Computed values

When rhombohedral Ag13O24S2Sc13 (space group R-3) (intermediate pair configuration) is calculated with r²SCAN, the theoretical width of the largest electronic gap close to EF is 2.213 eV and the theoretical energy of the lowest unoccupied state relative to the highest occupied state is 2.213 eV.
When rhombohedral Al2Ga4N5P (space group R3) is calculated with MS-B86bl, the theoretical width of the largest electronic gap close to EF is 2.115 eV and the theoretical energy of the lowest unoccupied state relative to the highest occupied state is 2.115 eV.
We ran HSE on orthorhombic CaCuScSe3 (space group Cmcm) and found that its theoretical width of the largest electronic gap close to EF is 1.504 eV and its theoretical energy of the lowest unoccupied state relative to the highest occupied state is 1.504 eV.
We ran DSH on 4H-CSi (space group P63mc) and found that its theoretical width of the largest electronic gap close to EF is 3.377 eV and its theoretical energy of the lowest unoccupied state relative to the highest occupied state is 3.377 eV. Measurements on it find a band gap of 3.26 eV (4H polytype).
When As substituting for Se in CdZn3S3Se (space group Pmm2) (1 in 4) is calculated with vdW-DF, the theoretical width of the largest electronic gap close to EF is 1.363 eV and the theoretical energy of the lowest unoccupied state relative to the highest occupied state is 0.000 eV.
When orthorhombic CaGeMg (space group Pnma) is calculated with HSE, the theoretical width of the largest electronic gap close to EF is 0.286 eV and the theoretical energy of the lowest unoccupied state relative to the highest occupied state is 0.286 eV.
When Ga8TeSe4S3 (space group P3m1) is calculated with DD-r2SCANH, the theoretical width of the largest electronic gap close to EF is 1.478 eV and the theoretical energy of the lowest unoccupied state relative to the highest occupied state is 1.478 eV.
When a neutral native rubidium interstitial (Rb_i) in orthorhombic LiO4Rb2V (space group Cmc21) (32-site supercell) is calculated with HSE, the theoretical width of the largest electronic gap close to EF is 2.940 eV, the theoretical energy of the lowest unoccupied state relative to the highest occupied state is 1.726 eV, the total magnetic moment per cell is 1 μ_B and the maximum local spin moment is 0.757 μ_B. As measured, LiO4Rb2V (Cmc21) has an optical gap of 3.8 eV (at an unstated temperature, by diffuse reflectance, on a polycrystalline sample).
When K substituting for Ba (8-fold site) in Ba4IrO6 (space group R-3c) (1 in 16) is calculated with HSE, the theoretical width of the largest electronic gap close to EF is 1.270 eV, the theoretical energy of the lowest unoccupied state relative to the highest occupied state is 0.126 eV, the total magnetic moment per cell is 5 μ_B and the maximum local spin moment is 0.797 μ_B.
We ran SOGGA11-X on CuSe2Br (space group P21/c) and found that its theoretical width of the largest electronic gap close to EF is 3.374 eV and its theoretical energy of the lowest unoccupied state relative to the highest occupied state is 3.374 eV.
When iodine replacing tellurium (I_Te) (site 1 of 2) in monoclinic Ca5SrTe6 (space group C2/m) (1/18 substitution) is calculated with HSE, the theoretical width of the largest electronic gap close to EF is 2.373 eV and the theoretical energy of the lowest unoccupied state relative to the highest occupied state is 0.000 eV.
We ran optPBE-vdW on antimony replacing arsenic (Sb_As) (6-fold site) in monoclinic As2BaO6 (space group C2/c) (1/8 substitution) and found that its theoretical width of the largest electronic gap close to EF is 3.281 eV and its theoretical energy of the lowest unoccupied state relative to the highest occupied state is 3.281 eV.
When a neutral As-on-Ga antisite (site 6 of 6) in Ga6PAs4Sb (space group Cm) (36-atom cell) is calculated with r2SCAN+rVV10, the theoretical width of the largest electronic gap close to EF is 0.540 eV and the theoretical energy of the lowest unoccupied state relative to the highest occupied state is 0.540 eV.
We ran HSE on mercury replacing gallium (Hg_Ga) in rhombohedral GaLaO3 (space group R-3c) (1/6 substitution) and found that its theoretical width of the largest electronic gap close to EF is 3.329 eV, its theoretical energy of the lowest unoccupied state relative to the highest occupied state is 0.021 eV, its total magnetic moment per cell is 1 μ_B and its maximum local spin moment is 0.187 μ_B. As measured, undoped GaLaO3 (orthorhombic perovskite, Pnma) has a band gap of 4.4 eV.
We ran HSE on sulfur replacing selenium (S_Se) (site 4 of 7) in monoclinic Pb6Se7Sn2Te (space group Pm) (1/14 substitution) and found that its theoretical width of the largest electronic gap close to EF is 0.649 eV and its theoretical energy of the lowest unoccupied state relative to the highest occupied state is 0.649 eV.
We ran HSE on a neutral oxygen vacancy (V_O) (site 6 of 8) in trigonal Cd2Mg3O8Zn3 (space group P3m1) (64-site supercell) and found that its theoretical width of the largest electronic gap close to EF is 1.075 eV and its theoretical energy of the lowest unoccupied state relative to the highest occupied state is 1.075 eV.